formula; space group; case; functional; remark; result; lab value
orthorhombic Pt2Ga; Pmma, #51; setting with b shortest and a longest; r²SCAN; -; "length of lattice vector a 16.550 angstrom; lattice constant b 3.922 angstrom; c-axis length 5.518 angstrom"; a = 16.44, b = 3.922, c = 5.488 Å (diffraction, on the paper's own axes)
anatase TiO2 with 1 Sr for Ti and 1 O vacancy in 16 formula units; -; lowest arrangement found, stress-free, space group Pm, the ideal anatase cell's axes a ≤ b; LDA; not checked against measurements; "length of lattice vector a 3.722 angstrom; lattice constant b 3.751 angstrom; c-axis length 9.944 angstrom; volume per formula unit 34.71 Å3; largest cell-angle deviation Δθ_max from 90° 0.3 degrees"; -
cubic LiNi2Si; Fm-3m, #225; -; RPBE; -; length of lattice vector a 5.5971 angstrom; -
B20 CoSi; P213; -; r²SCAN; -; length of lattice vector a 4.382 angstrom; a = 4.433 Å (single crystal, X-ray diffraction)
anatase cell of 8 TiO2 units with lanthanum replacing 1 of the titanium atoms and 1 Li in the interstices; -; lowest-energy configuration found, zero stress, space group P1, axes of the ideal anatase cell with a ≤ b; GGA-PBEsol; not checked against measurements; "length of lattice vector a 3.799 angstrom; lattice constant b 3.891 angstrom; c-axis length 10.210 angstrom; volume per formula unit 37.72 Å3; largest cell-angle deviation Δθ_max from 90° 0.4 degrees"; -
wurtzite-structure AlN containing 16.7 at.% indium and 16.7 at.% gadolinium relative to total cations; -; stress-free, Al32In8Gd8N48 SQS supercell, one configuration; LDA; not checked against measurements; "unit-cell dimension a 3.270 angstrom; unit-cell parameter c 5.191 angstrom"; -
wurtzite-structure AlN containing 12.5 at.% beryllium and 12.5 at.% tin relative to total cations; -; stress-free, Al36Be6Sn6N48 SQS supercell, one configuration; GGA-PBEsol; not checked against measurements; "unit-cell dimension a 3.132 angstrom; unit-cell parameter c 5.013 angstrom"; -
In/Ta co-substituted Pca2₁ ZrO2 (In on 12.5% of cation sites, Ta on 12.5% of cation sites); -; stress-free, Zr24In4Ta4O64 SQS supercell, one configuration; HSE; not checked against measurements; "unit-cell dimension a 5.279 angstrom; b 5.039 angstrom; unit-cell parameter c 5.081 angstrom"; -
vacancy-compensated Sc-doped Pca2₁ ZrO2, Sc on 6.25% of cation sites and vacancies on 1.56% of O sites; -; (111) film, -2% epitaxial strain, one Zr30Sc2O63 SQS supercell; r2SCAN+rVV10; not checked against measurements; "unit-cell dimension a 5.212 angstrom; b 5.021 angstrom; unit-cell parameter c 5.070 angstrom"; -
polar orthorhombic (Pca21) HfO2 with Y on 6.25% of the cation sites and compensating vacancies on 1.56% of the O sites; -; stress-free, one quasi-random Hf30Y2O63 cell; HSE; not checked against measurements; "unit-cell dimension a 5.258 angstrom; b 5.050 angstrom; unit-cell parameter c 5.090 angstrom"; -
polar orthorhombic (Pca21) ZrO2 with Ga on 6.25% of the cation sites and compensating vacancies on 1.56% of the O sites; -; (111) film at +2% biaxial strain, one quasi-random Zr30Ga2O63 cell; GGA-PBEsol; not checked against measurements; "unit-cell dimension a 5.294 angstrom; b 5.073 angstrom; unit-cell parameter c 5.088 angstrom"; -
anatase TiO2 with 1 Be for Ti and 1 interstitial Be in 8 formula units; -; lowest arrangement found, stress-free, space group P1, the ideal anatase cell's axes a ≤ b; GGA-PBEsol; not checked against measurements; "length of lattice vector a 3.765 angstrom; lattice constant b 3.793 angstrom; c-axis length 9.519 angstrom; volume per formula unit 33.98 Å3; largest cell-angle deviation Δθ_max from 90° 0.9 degrees"; -
cubic LiRhAl2; Fm-3m, #225; -; GGA-PBEsol; -; length of lattice vector a 5.981 angstrom; a = 5.977 Å (diffraction)
layered hexagonal AlN doped with 16.7 cat% Gd, held flat; -; epitaxially strained to the (0001) plane of the wurtzite phase at +2% biaxial strain, single Al40Gd8N48 SQS; r2SCAN+rVV10; not checked against measurements; "unit-cell dimension a 3.292 angstrom; unit-cell parameter c 4.614 angstrom"; -
wurtzite-structure AlN containing 8.33 at.% zinc and 8.33 at.% hafnium relative to total cations; -; (0001) film, +1% epitaxial strain, one Al40Zn4Hf4N48 SQS supercell; GGA-PBEsol; not checked against measurements; "unit-cell dimension a 3.201 angstrom; unit-cell parameter c 4.971 angstrom"; -
anatase-type TiO2 doped with 1 Ti-site Y and 1 O-site F per 16 formula units; -; stress-free Pm cell, most stable ordering found, in the frame of the ideal anatase cell with a ≤ b; GGA-PBEsol; not checked against measurements; "length of lattice vector a 3.775 angstrom; lattice constant b 3.797 angstrom; c-axis length 9.782 angstrom; volume per formula unit 35.05 Å3; largest cell-angle deviation Δθ_max from 90° 0.1 degrees"; -
wurtzite-structure GaN containing 25 at.% beryllium and 25 at.% hafnium relative to total cations; -; stress-free, Ga24Be12Hf12N48 SQS supercell, one configuration; r²SCAN; not checked against measurements; "unit-cell dimension a 3.232 angstrom; unit-cell parameter c 5.000 angstrom"; -
wurtzite GaN doped with Sc (25% of all cation sites), with the dopants restricted to alternating c-planes; -; Ga36Sc12N48 cell at its equilibrium lattice parameters; GGA-PBEsol; -; "unit-cell dimension a 3.264 angstrom; unit-cell parameter c 5.222 angstrom"; -
wurtzite AlN containing 50 at.% erbium relative to total cations; -; stress-free, Al24Er24N48 SQS supercell, one configuration; GGA-PBEsol; not checked against measurements; "unit-cell dimension a 3.488 angstrom; unit-cell parameter c 5.107 angstrom"; -
layered hexagonal (held flat) GaN with La on 8.33% of the cation sites; -; clamped to the wurtzite phase's (0001) plane at -3% biaxial strain, one quasi-random Ga44La4N48 cell; r²SCAN; not checked against measurements; "unit-cell dimension a 3.159 angstrom; unit-cell parameter c 6.116 angstrom"; -
rutile TiO2 with 2 Nd_Ti and 1 V_O per 16-f.u. cell; -; minimum-energy configuration among those examined, no residual stress, sp. gr. P1, rutile parent-cell axes (a ≤ b); LDA; "not checked against measurements; the rutile cell is partly reconstructed; the rutile cell can't hold a distortion that may lower it"; "length of lattice vector a 4.573 angstrom; lattice constant b 4.657 angstrom; c-axis length 3.052 angstrom; volume per formula unit 32.45 Å3; largest cell-angle deviation Δθ_max from 90° 3.3 degrees"; -
La-doped zinc-blende Ga0.75Sc0.25N (2.08% of cations replaced); -; stress-free, Ga35Sc12LaN48 SQS supercell, one configuration; GGA-PBEsol; not checked against measurements; unit-cell dimension a 4.607 angstrom; -
Hf-doped wurtzite AlN with Hf on 6.25% of cation sites and charge-compensating vacancies on 2.08% of cation sites; -; (0001) film, -3% epitaxial strain, one Al44Hf3N48 SQS supercell; GGA-PBEsol; not checked against measurements; "unit-cell dimension a 3.053 angstrom; unit-cell parameter c 5.102 angstrom"; -
wurtzite GaN containing 8.33 at.% scandium relative to total cations; -; (0001) film, +2% epitaxial strain, one Ga44Sc4N48 SQS supercell; r2SCAN+rVV10; not checked against measurements; "unit-cell dimension a 3.270 angstrom; unit-cell parameter c 5.124 angstrom"; -
cubic zinc-blende Al0.75Sc0.25N with 2.08% of the cations substituted by Zn and 2.08% by Si; -; stress-free, Al34Sc12SiZnN48 SQS supercell, one configuration; LDA; not checked against measurements; unit-cell dimension a 4.457 angstrom; -
SrTiO3-based perovskite alloy with 1 La on the Sr sublattice and 1 Al on the Ti sublattice per 4 formula units; -; lowest arrangement found, (110) film at -2% biaxial strain, space group Pm, pseudocubic axes a ≤ b; LDA; "not checked against measurements; for one orientation of the dopants"; "length of lattice vector a 3.821 angstrom; lattice constant b 3.821 angstrom; c-axis length 3.749 angstrom; volume per formula unit 54.68 Å3; average M–X–M angle between connected octahedra 167.6 degrees; largest cell-angle deviation Δθ_max from 90° 2.1 degrees"; -
(Mg, Ta) co-doped layered hexagonal AlN with 25% Mg and 12.5% Ta on the cation sites, layers held flat; -; epitaxially strained to the (0001) plane of the wurtzite phase at -2% biaxial strain, single Al30Mg12Ta6N48 SQS; LDA; not checked against measurements; "unit-cell dimension a 3.137 angstrom; unit-cell parameter c 4.513 angstrom"; -
zinc blende Al0.67Sc0.33N with P on 8.33% of the anion sites; -; stress-free, Al32Sc16P4N44 SQS supercell, one configuration; r2SCAN+rVV10; not checked against measurements; unit-cell dimension a 4.612 angstrom; -
wurtzite-structure GaN containing 4.17 at.% zinc and 4.17 at.% silicon relative to total cations; -; stress-free, Ga44Zn2Si2N48 SQS supercell, one configuration; HSE; not checked against measurements; "unit-cell dimension a 3.177 angstrom; unit-cell parameter c 5.168 angstrom"; -
zinc-blende InP; F-43m; -; HSE06 (as a correction to r2SCAN forces); -; length of lattice vector a 5.922 angstrom; a = 5.869 Å (sphalerite, 291.15 K)
vacancy-compensated La-doped Pca2₁ ZrO2, La on 12.5% of cation sites and vacancies on 3.12% of O sites; -; (111) film, 0% epitaxial strain, one Zr28La4O62 SQS supercell; r2SCAN+rVV10; "not checked against measurements; the polar phase is strongly distorted"; "unit-cell dimension a 5.271 angstrom; b 5.144 angstrom; unit-cell parameter c 5.201 angstrom"; -
polar orthorhombic (Pca21) ZrO2 with Ga on 12.5% of the cation sites and compensating vacancies on 3.12% of the O sites; -; (001) film at 0% biaxial strain, one quasi-random Zr28Ga4O62 cell; r2SCAN+rVV10; "not checked against measurements; the polar phase is strongly distorted"; "unit-cell dimension a 5.262 angstrom; b 5.043 angstrom; unit-cell parameter c 5.078 angstrom"; -